tetragonal Pd$_{6}$ZrLa (P4/mmm), under uniaxial strain of -0.75% in the [100] direction by DFT-PBEsol → density of states within about 0.2 eV of the Fermi level 0.172 states/eV per atom, energy relative to the unstrained cell 0.501 meV/atom, uniaxial stress, positive in tension -1.272 GPa
trigonal SnNbS$_{2}$Se$_{2}$ (P$\bar{3}$m1), (0001) plane strained biaxially by -0.5% by DFT-r2SCAN → density of states within about 0.2 eV of the Fermi level 0.351 states/eV per atom
Mn2Co4AlSn (R-3m), on the lattice of Mn2Co4AlGe by DFT-r2SCAN → density of states within about 0.2 eV of the Fermi level 0.393 states/eV per atom, spin polarisation near the Fermi level 58.21 %, shear modulus (Hill average) 129.2 GPa, Young's modulus (Hill average) 332.3 GPa, elastic constant C11 465.0 GPa, elastic constant C12 170.0 GPa
cubic Ir$_{3}$Cr (Pm$\bar{3}$m) by DFT-r2SCAN → density of states within about 0.2 eV of the Fermi level 0.676 states/eV per atom, mean Fermi velocity 6.020 10⁵ m/s, spin polarisation near the Fermi level 40.54 %, largest spin moment on one atom 2.459 μB
cubic CdO (Pm$\bar{3}$m), at p = 3 GPa by DFT (LDA) → density of states within about 0.2 eV of the Fermi level 0.235 states/eV per atom, mean Fermi velocity 1.668 10⁵ m/s
rhombohedral SnPTe$_{3}$ (R$\bar{3}$) by rev-vdW-DF2 → density of states within about 0.2 eV of the Fermi level 0.145 states/eV per atom
orthorhombic MoZrHf$_{2}$N$_{2}$ (Amm2) by DFT-HSE06 → density of states within about 0.2 eV of the Fermi level 0.284 states/eV per atom
monoclinic Sn$_{2}$InAu$_{6}$ (C2/m), under +0.75% shear between [100] and [010] by BEEF-vdW → density of states within about 0.2 eV of the Fermi level 0.349 states/eV per atom
Zr2PbP (P63/mmc) by N12 → density of states within about 0.2 eV of the Fermi level 0.606 states/eV per atom
CaCoAs2 (P4/nmm), at 6 GPa by DFT (LDA) → density of states within about 0.2 eV of the Fermi level 0.697 states/eV per atom
tetragonal Al$_{2}$AuSrGe (I4mm) by LDA (VWN) → density of states within about 0.2 eV of the Fermi level 0.259 states/eV per atom
orthorhombic V$_{3}$B$_{4}$ (Immm), at p = 6 GPa by rSCAN → density of states within about 0.2 eV of the Fermi level 0.378 states/eV per atom
tetragonal Co$_{2}$B (I4/mcm), (001) plane strained biaxially by +1.2% by DFT-PBEsol → density of states within about 0.2 eV of the Fermi level 1.162 states/eV per atom, spin polarisation near the Fermi level -51.08 %, largest spin moment on one atom 0.903 μB, magnetocrystalline anisotropy (positive for an easy axis) -0.023 meV/atom, magnetocrystalline anisotropy per volume (positive for an easy axis) -0.440 MJ/m³, orbital moment of the most magnetic element 0.034 μB [experiment: unstrained Co2B (tetragonal I4/mcm): ordered moment = 0.76 μB (for Co, magnetization)]
InTe2 (Cmcm) by HSE06+D3(BJ) (remark: doubtful) → density of states within about 0.2 eV of the Fermi level 0.299 states/eV per atom
Cu3AsSe4 (I-42m), +1.8% shear strain between [100] and [001] by AM05 → density of states within about 0.2 eV of the Fermi level 0.399 states/eV per atom, energy relative to the unstrained cell 0.701 meV/atom, shear stress 0.539 GPa
B19 PtV, at p = 2.5 GPa by DFT-r2SCAN → density of states within about 0.2 eV of the Fermi level 0.954 states/eV per atom, mean Fermi velocity 3.292 10⁵ m/s
tetragonal MnSrP (P4/nmm), at p = 3 GPa by PBEsol+SOC → density of states within about 0.2 eV of the Fermi level 0.617 states/eV per atom, largest spin moment on one atom 1.546 μB, largest orbital moment on one atom, in size 0.021 μB
rutile IrO$_{2}$, under +3.38% shear between [100] and [001] by DFT-r2SCAN → density of states within about 0.2 eV of the Fermi level 0.475 states/eV per atom, energy relative to the unstrained cell 4.407 meV/atom, shear stress 3.942 GPa
hexagonal Cu$_{5}$Ta (P$\bar{6}$2m), under uniaxial strain of +1% in the [0001] direction by DFT-r2SCAN → density of states within about 0.2 eV of the Fermi level 0.389 states/eV per atom, energy relative to the unstrained cell 0.784 meV/atom, uniaxial stress, positive in tension 2.439 GPa
tetragonal RuCaC (P4/nmm), at p = 1.5 GPa by AM05 → density of states within about 0.2 eV of the Fermi level 0.474 states/eV per atom
orthorhombic Co$_{2}$Ru$_{3}$Re (Amm2), with the lattice vectors of MnRu$_{3}$Co$_{2}$ by DFT-PBEsol → density of states within about 0.2 eV of the Fermi level 0.911 states/eV per atom
orthorhombic Al$_{4}$Pt$_{2}$Mo$_{2}$Ta (C222), at p = 4 GPa by DFT-r2SCAN → density of states within about 0.2 eV of the Fermi level 0.722 states/eV per atom
orthorhombic MoP$_{2}$ (Cmc2$_{1}$), at p = 3 GPa by DFT-HSE06 → density of states within about 0.2 eV of the Fermi level 0.114 states/eV per atom
tetragonal NiPt$_{4}$Fe$_{5}$ (P4/mmm), under uniaxial strain of +0.75% in the [001] direction by DFT-r2SCAN → density of states within about 0.2 eV of the Fermi level 0.650 states/eV per atom, spin polarisation near the Fermi level -57.50 %, largest spin moment on one atom 3.262 μB, uniaxial stress, positive in tension 1.560 GPa
Ta3Ru4Zn (R-3m) by optB86b-vdW → density of states within about 0.2 eV of the Fermi level 0.572 states/eV per atom
tetragonal Zr$_{3}$Mg$_{5}$ (I4/mmm) by DFT-PBEsol → density of states within about 0.2 eV of the Fermi level 1.001 states/eV per atom
orthorhombic Al$_{4}$Pt$_{2}$WTi (Pmm2), (001) plane strained biaxially by -1% by DFT-PBEsol → density of states within about 0.2 eV of the Fermi level 0.511 states/eV per atom, energy relative to the unstrained cell 2.780 meV/atom, mean in-plane stress, positive in tension -3.003 GPa
PdZnO2 (R-3m), +3.6% shear strain between [1-100] and [0001] by DFT-r2SCAN → density of states within about 0.2 eV of the Fermi level 0.664 states/eV per atom, mean Fermi velocity 3.789 10⁵ m/s, energy relative to the unstrained cell 2.083 meV/atom, shear stress 1.595 GPa
Ni3AuIn2 (P6/mmm) by DFT-r2SCAN → density of states within about 0.2 eV of the Fermi level 0.772 states/eV per atom
orthorhombic Rh$_{3}$TiZr$_{2}$ (Immm), under uniaxial strain of +4.5% in the [001] direction by DFT-r2SCAN → density of states within about 0.2 eV of the Fermi level 0.384 states/eV per atom, energy relative to the unstrained cell 16.75 meV/atom, uniaxial stress, positive in tension 7.129 GPa
NbSn2S3Se3 (R3), at 2 GPa by optB88-vdW (remark: doubtful: the average over energy may be far from the value at the Fermi level itself, and can even change the other way) → density of states within about 0.2 eV of the Fermi level 0.238 states/eV per atom
hexagonal In$_{2}$AuIrMg$_{4}$ (P$\bar{6}$m2) by DFT-HSE06 → density of states within about 0.2 eV of the Fermi level 0.299 states/eV per atom